| crystal | symmetry | case | functional | remark | result | measured |
|---|---|---|---|---|---|---|
| SnGeSi₂O₈ | C2/m, No. 12 | - | SevenNet-0 (machine-learned potential) | - | lowest optical-branch frequency at the BZ center (negative for an imaginary mode) 137.7 cm⁻¹ | - |
| 4H-carborundum | - | - | GFN1-xTB (tight binding) | - | polycrystalline longitudinal sound velocity 11.41 km/s; polycrystalline transverse sound velocity 6.768 km/s; θD^el 994.6 K | longitudinal speed of sound 13.5 km/s (4H), Debye temperature 1300 K (4H, 300 K); SiC (phase not stated): transverse speed of sound 7.3 km/s |
| Sb₂TiFeO₆ | Pmm2, No. 25 | - | LAK | not the ground state | mean density of states in a window of roughly ±0.2 eV centred on EF 0.146 states/eV per atom; spin polarisation near the Fermi level -80.47 %; maximum spin magnetic moment on a single atom 3.605 μB | - |
| strontium selenite | P2₁/m, No. 11 | - | GGA-PBEsol | - | θD^el 319.5 K | - |
| aluminium | - | - | SevenNet-0 (machine-learned potential) | - | incompressibility 81 GPa | bulk modulus 75 GPa (pure, soft) |
| Sc₂InAlN₄ | R3̄m, No. 166 | - | GGA-PBEsol | - | lattice constant a 3.142 Å; c-axis length 30.33 Å; mass density 5.529 g/cm³; mean nearest-neighbour (NN) spacing 2.188 Å | - |
| ThCr2Si2-type BaPd₂As₂ | - | - | GGA-PBEsol | - | mean atomic volume 20.8 Å³/atom | - |
| Ba₂SnTiO₆ | Fm3̄m, No. 225 | +1% [001] uniaxial strain | GGA-PBEsol | - | mean atomic volume 13.4 Å³/atom | - |
| zinc-blende Si₀.₅Ge₀.₅ | - | - | rSCAN | - | relative energy E_rel (reference: Imm2 structure) 9.09 meV atom⁻¹ | - |
| fcc elemental antimony | - | - | GGA-PBEsol | - | mean density of states in a window of roughly ±0.2 eV centred on EF 0.684 states/eV per atom; average Fermi velocity 14.19 10⁵ m/s | - |
| magnesium monosulfide | P6₃mc, No. 186 | - | LDA | - | mean atomic volume 22.4 Å³/atom | MgS (Fm-3m): volume 17.61 Å³/atom (diffraction) |
| B2 ZrRu | Pm-3m | +2.4% biaxial strain in the (001) plane, other dimensions held | GGA-PBEsol | without LO-TO splitting | highest optical phonon frequency at Γ 169 cm⁻¹ | - |
| V₂ZrSnH₂ | Pmm2, No. 25 | - | GGA-PBE | - | mean density of states in a window of roughly ±0.2 eV centred on EF 0.588 states/eV per atom | - |
| MgNiCr₄O₈ | F4̄3m, No. 216 | ε_biax = +3.6% in the (111) plane | GGA-PBEsol | doubtful | mean density of states in a window of roughly ±0.4 eV centred on EF 0.571 states/eV per atom; spin polarisation near the Fermi level 13.00 % | - |
| chalcopyrite zinc germanium diarsenide | - | - | GGA-PBE | - | mean atomic volume 23.5 Å³/atom | volume 22.40 Å³/atom (diffraction) |
| In₇P₆As | R3m, No. 160 | - | GGA-PBEsol | - | mean atomic volume 25.7 Å³/atom | - |
| MnBi₂P₂I₂ | R3̄m, No. 166 | ε_biax = -0.5% in the (0001) plane | rev-vdW-DF2 | - | lattice constant a 4.028 Å; c-axis length 41.07 Å; mass density 6.810 g/cm³; mean nearest-neighbour (NN) spacing 2.881 Å; min. P–1NN distance 2.676 Å; maximum first-shell P–neighbour separation r_max 2.832 Å | - |
| Lu2GaAlO6 | R3 | - | GGA-PBE | doubtful | mean distance d_avg of the 6 nearest atoms from the Lu site 2.266 Å | - |
| B32 lithium aluminide | - | - | RPBE | - | E_f -0.18 eV per atom | formation enthalpy -48.1 kJ/mol (298 K) |
| WMo | Cmmm | - | LAK | without LO-TO splitting | highest optical phonon frequency at Γ 235 cm⁻¹ | - |
| WZ indium monoarsenide | - | (0001) biaxial strain, ε∥ = +1%, ε⊥ = 0 | SevenNet-0 (machine-learned potential) | - | strain-induced change in total energy 1.647 meV atom⁻¹; mean in-plane stress σ∥ (positive = tensile) 0.861 GPa | - |
| FeMnPdNi | Pmmm, No. 47 | - | GGA-PBE | - | magnetization M 1.86 μB per atom | - |
| TlCdFeF₆ | P3̄1c, No. 163 | - | PBE+U | - | mean atomic volume 15.8 Å³/atom | - |
| PbZnSe2 | P-6m2 | - | rev-vdW-DF2 | - | mean atomic volume 30.9 Å³/atom | - |
| HgZn₄S₄Se | R3m, No. 160 | - | MACE-MPA-0 (machine-learned potential) | - | E_f -0.64 eV per atom | - |
| CdZn3Se4 | Pmm2 | +1.2% biaxial strain in the (100) plane | SevenNet-0 (machine-learned potential) | - | strain-induced change in total energy 2.011 meV atom⁻¹; mean in-plane stress σ∥ (positive = tensile) 1.062 GPa | - |
| cuprite red copper oxide | - | -3% [111] uniaxial strain | rigid-ion Morse (force field) | without LO-TO splitting | highest optical phonon frequency at Γ 718 cm⁻¹ | unstrained Cu2O (cuprite, Pn-3m): highest zone-centre phonon 605 cm⁻¹ (single crystal, infrared reflectance with Kramers-Kronig transformation) |
| marcasite-type OsAs₂ | - | ε_biax = +1% in the (010) plane | GGA-PBE | - | conduction-band effective mass 0.30 mₑ | - |
| In₄Te₂SeS | Cm, No. 8 | ε_biax = -2.25% in the (100) plane | LDA | - | calculated minimum direct band gap 0.573 eV | - |
| Ti₄V₃N₇ | C2/m, No. 12 | - | LDA | - | mean density of states in a window of roughly ±0.4 eV centred on EF 0.490 states/eV per atom | - |
| tungsten mononitride | P6₃mc, No. 186 | (0001) biaxial strain, ε∥ = -3.6%, ε⊥ = 0 | GGA-PBE | - | mean density of states in a window of roughly ±0.2 eV centred on EF 0.615 states/eV per atom; average Fermi velocity 4.311 10⁵ m/s; strain-induced change in total energy 64.15 meV atom⁻¹; mean in-plane stress σ∥ (positive = tensile) -25.98 GPa | - |
| SnSSe | - | 2D slab | r²SCAN | - | calculated minimum direct band gap 0.987 eV | - |